First-principles data

Crystal  Symmetry  System  experiment  Method  Remark  Result
Sr7Ru2O12  R32  u: 7.7, double counting: following, bands: pbesol, kelvin: 600  -  PBEsol+DMFT at 600 K with U = 7.7 eV, paramagnetic  -  DMFT spectral gap in the paramagnetic state 0.9 eV; maximum persistent local magnetic moment along one axis in the paramagnetic state (DMFT) 2.43 Bohr magnetons; largest equal-time local moment ⟨m_z²⟩^(1/2) from dynamical mean-field theory (DMFT) 2.73 Bohr magnetons
Al5RhRu2Fe  No. 63  (010)-oriented surface  -  r2SCAN  -  E_surf 1.46 J/m^2
CuBaLi3Te3  No. 25  -  -  r²SCAN+rVV10  -  modulus of rigidity 20 GPa; E-modulus 50 GPa
CaLiP  No. 129  -  -  the study of doping limits (r²SCAN, against HSE06's band edges)  -  p-type dopability limit above the valence band edge -0.53 eV; EC − EF at the n-type doping limit -0.45 eV
Y2Ge  No. 74  -  -  r2SCAN  the magnetic order is undecided  magnetization M 0.01 μ_B/atom
NaFe4In2SbO12  P21/c  (001) surface  -  r²SCAN+U  may be polar  E_surf 1.35 J/m^2
Li2CoPO4F  No. 62  -  -  r²SCAN+U  -  formation energy -2.48 eV/atom
Bi2Sb2Se3  No. 166  -  -  r²SCAN with spin-orbit coupling  -  signed inversion gap at the r2SCAN level (positive if normal, negative if inverted) -1.20 eV
Sb2Po2Te  No. 166  -  -  r²SCAN+D4  -  mass density 7.66 g/cc; E_hull (compound itself excluded from the hull) -21 meV per atom; DOS at the Fermi level 0.00 per eV per atom
AlCo3Y2  No. 166  -  -  r2SCAN  -  average volume per atom 16.8 Å^3/atom
SrCuO2  P6/mmm  -  -  r²SCAN+U  the magnetic order is undecided  largest atomic magnetic moment 0.55 Bohr magnetons; spontaneous magnetization 0.00 T; energy gain of the FM state over the most stable alternative spin configuration -99.1 meV per magnetic atom
AlGaO3  No. 161  -  AlGaO3 (alloy, R-3c): band gap = 6.45 eV (film, XPS energy-loss onset)  DD-r²SCANH with spin-orbit coupling  -  calculated E_gap 7.46 eV
TaNb2Te5  C2/m  no spin  -  r²SCAN+rVV10  -  average volume per atom 26.7 Å^3/atom
Al2B5  No. 63  -  -  r2SCAN  -  calculated E_gap 0.00 eV
HfO  No. 189  -  -  r2SCAN  -  average volume per atom 12.4 Å^3/atom
Al3SbTe3  No. 160  -  -  r2SCAN  -  K0 39 GPa
Pt2TiSc  No. 123  -  -  r2SCAN  -  largest atomic magnetic moment 0.42 Bohr magnetons; spontaneous magnetization 0.00 T; Fermi-level spin polarization magnitude 0.00 %; energy gain of the FM state over the most stable alternative spin configuration -16 meV per magnetic atom
Al3YSe6  No. 14  -  -  r²SCAN+rVV10  -  formation energy -1.29 eV/atom
Z phase (NbCrN)  -  double counting: fixed, bands: pbesol, kelvin: 600  -  PBEsol+DMFT at 600 K with a fixed double counting, paramagnetic  -  DMFT spectral gap in the paramagnetic state 0.0 eV; DMFT mass renormalization 1.19; DMFT-calculated electronic heat capacity coefficient per f.u. 2.9 mJ/(mol K²); maximum persistent local magnetic moment along one axis in the paramagnetic state (DMFT) 0.10 Bohr magnetons; largest equal-time local moment ⟨m_z²⟩^(1/2) from dynamical mean-field theory (DMFT) 1.90 Bohr magnetons
LaGeP2  No. 2  -  -  r²SCAN+rVV10  -  mass density 4.79 g/cc; E_hull (compound itself excluded from the hull) 116 meV per atom; cohesive energy Ec 4.69 eV/atom; DOS at the Fermi level 0.08 per eV per atom
V2La2Ge3  No. 12  -  -  r2SCAN  -  average volume per atom 22.4 Å^3/atom
SrGeO2  P21/m  -  -  r2SCAN  -  magnetization M 0.00 μ_B/atom
BiCuC2O6  No. 2  -  -  r²SCAN+rVV10  -  magnetization M 0.00 μ_B/atom
TiCa2Se4  No. 1  -  -  r2SCAN  -  mass density 4.09 g/cc; E_hull (compound itself excluded from the hull) 81 meV per atom; cohesive energy Ec 4.51 eV/atom; DOS at the Fermi level 0.19 per eV per atom
CaNiO2  C2/c  -  -  r²SCAN+U  -  mass density 4.84 g/cc; E_hull (compound itself excluded from the hull) 62 meV per atom
ReN  No. 164  -  -  r2SCAN  -  formation energy 0.10 eV/atom
Mo3Y2N6  No. 189  -  -  r2SCAN  -  magnetization M 0.00 μ_B/atom
SnLa2O4  No. 14  -  -  r²SCAN+rVV10  -  mass density 6.04 g/cc; E_hull (compound itself excluded from the hull) 123 meV per atom; cohesive energy Ec 6.34 eV/atom
In3GdO6  No. 14  -  -  r2SCAN  -  mass density 7.52 g/cc; E_hull (compound itself excluded from the hull) 34 meV per atom; cohesive energy Ec 5.11 eV/atom
ZrCa3O5  No. 143  -  -  r2SCAN  -  average volume per atom 13.8 Å^3/atom
Al2Se3  No. 9  -  -  diffusion Monte Carlo on cohesion (with LDA's fixed nodes, against r²SCAN)  -  cohesive energy correction ΔE_coh from diffusion quantum Monte Carlo 0.05 eV/atom
In2SbSe5  No. 156  -  -  r²SCAN+rVV10  -  mass density 5.73 g/cc; E_hull (compound itself excluded from the hull) 29 meV per atom; cohesive energy Ec 3.19 eV/atom